Calculations on Heusler AlRu2Ti with r2SCAN yield an atomic volume of 13.9 A^3/atom.
With PBEsol, we obtain for AlCu2BS4 in I-4, No. 82 an atomic volume of 15.8 A^3/atom.
With WC, we obtain for CaMgRh2N2 in P4/mmm an atomic volume of 14.2 A^3/atom.
Calculations on Ta2O5 in Cmmm, No. 65 (at 3 GPa) with PBEsol yield an atomic volume of 13.6 A^3/atom. Experiment gives Ta2O5 (Pmmm) at ambient pressure a volume of 12.73 Å³/atom (diffraction).
Calculations on AuCs5O2Se in P4/mmm, No. 123 with LAK yield an atomic volume of 38.7 A^3/atom.
Calculations on ordered Hf0.5Ti0.5N in P-3m1, No. 164 with LAK yield an atomic volume of 10.8 A^3/atom.
Calculations on fluorite CdF2 in Fm-3m with HISS+SOC yield an atomic volume of 13.0 A^3/atom. Measurements on CdF2 (Fm-3m) find a volume of 13.03 Å³/atom (diffraction).
With PET-OMat-S (machine-learned potential), we obtain for Au2BaSiSe4 in I222, No. 23 an atomic volume of 28.6 A^3/atom.